First-principles data

(010)-oriented monoclinic Sn2Ge3SeTe4 surface (Cm, #8), 8.5 Å thick by r²SCAN (remark: doubtful: the k-mesh, or the interpolation on it, may be too coarse) -> electron affinity χ 3.97 eV
HfZrO4 (I41/a), (110) surface, 5.4 Å film by PBEsol -> electron affinity χ 2.39 eV
(110)-oriented anatase-type ZrO2 surface, 5.7 Å thick by PW91 -> electron affinity χ 2.87 eV [experiment: ZrO2 (phase not stated): electron affinity = 2.5 eV]
24H-CdI2, 2D form, 4L by PBE+D3(BJ) -> electron affinity χ 3.94 eV
(001)-oriented tetragonal PbWS4 surface (I41/a, #88), 7.8 Å thick by LDA -> electron affinity χ 5.22 eV
(010)-oriented monoclinic Ga2Al3As3Sb2 surface (Cm, #8), 8.4 Å thick by PBE -> electron affinity χ 4.02 eV
(101)-oriented t-HfO2 surface, 11.9 Å thick by HSE06 -> electron affinity χ 2.01 eV [experiment: HfO2 (phase not stated): electron affinity = 2.7 eV]
(110)-oriented cubic ZnS surface, 7.7 Å thick by PBE -> electron affinity χ 3.67 eV [experiment: electron affinity = 3.8 eV ((110) face, photoemission ionisation energy minus band gap)]